| Crystal | Space group | Case | lab value | Theory | Remark | Energy of formation [eV per atom] |
|---|---|---|---|---|---|---|
| In2AlSb3 | Cm | Cm order with 39% unlike pairs | - | revTPSS | doubtful: it includes the strain energy of another functional's geometry | 0.0 |
| MgCu2O4 | I4_1/a | - | - | MACE-MPA-0 (machine-learned potential) | - | -1.2 |
| Na4Co4PAs3 | Pmm2 | - | - | PET-OMat-S (machine-learned potential) | - | -0.4 |
| PbTiO2Se | P4mm | - | - | AM05 | - | -1.8 |
| Gd3WC7 | Cmcm | - | - | PBE+U | - | 0.4 |
| CrAsO4 | I-4 | - | CrAsO4 (phase not stated): formation enthalpy -1062.1 kJ/mol (298.15 K) | PBE | - | -1.3 |
| AgRh3Fe2O8 | R3m | - | - | PBE+U | - | -1.2 |
| ZrN | P-6m2 | - | ZrN (Fm-3m): formation enthalpy -87 kcal/mol (298 K) | PBE | - | -1.4 |
| La2IrIn8 | P4/mmm | - | - | AM05 | doubtful: it includes the strain energy of another functional's geometry | -0.5 |
| InBN2 | C2/m | - | - | SevenNet-l3i5 (machine-learned potential) | doubtful: it includes the strain energy of another functional's geometry | 0.0 |
| HfNbTi2O8 | Cmm2 | - | - | SevenNet-0 (machine-learned potential) | - | -3.0 |
| WPtS4 | C2/m | - | - | PBE+D3(BJ) | - | -0.4 |
| CsLiPb2Cl6 | P4/mmm | - | - | PET-MAD-S 1.6 (machine-learned potential) | - | -1.5 |
| VGa3 | Pm-3n | - | - | SevenNet-l3i5 (machine-learned potential) | not the ground state | 0.0 |
| BaYbPI | R3m | - | - | PBE | - | -1.5 |
| half-Heusler ScPtSb | F-43m | - | - | SevenNet-0 (machine-learned potential) | - | -1.2 |
| AlB3N4 | Imm2 | - | - | r2SCAN | doubtful: it includes the strain energy of another functional's geometry | -0.9 |
| InI | Fm-3m | - | InI (Cmcm): formation enthalpy -27.8 kcal/mol, or -0.603 eV/atom (298 K) | r2SCAN | - | -0.6 |
| YScGa2N4 | I-4 | - | - | PBEsol | - | -1.0 |
| In2AlBi3 | P3m1 | - | - | PBEsol | - | 0.1 |
| RuCoPdNi | Pmmm | - | - | MACE-MPA-0 (machine-learned potential) | - | 0.2 |
| FePtNi2 | C2/m | - | - | PBE | - | -0.1 |
| TiVGe4 | F222 | - | - | PBEsol | - | -0.4 |
| AlB2-type NbB2 | - | - | formation enthalpy -251 kJ/mol | SCAN | doubtful: it includes the strain energy of another functional's geometry | -0.7 |
| In2SeS | P3m1 | - | - | PET-OMat-S+D3(BJ) (machine-learned potential) | - | -0.5 |
| Sb3Ga2P3As2 | R3m | - | - | PET-OMat-S (machine-learned potential) | - | 0.0 |
| InAlN2 | Cm | Cm order with 54% unlike pairs | - | PET-OMat-S (machine-learned potential) | - | -0.6 |
| Cd3H4O5 | P-3m1 | - | - | rev-vdW-DF2 | - | -1.1 |
| Pb2SeTe | C2/m | - | - | PET-OMat-S (machine-learned potential) | doubtful: it includes the strain energy of another functional's geometry | -0.4 |
| WMoN2 | P3m1 | - | - | r2SCAN | - | -0.2 |
| Mo2IrCu | Pmm2 | - | - | LAK | doubtful: it includes the strain energy of another functional's geometry | 0.0 |
| LuGdTe2 | R-3m | - | - | PBEsol | - | -1.3 |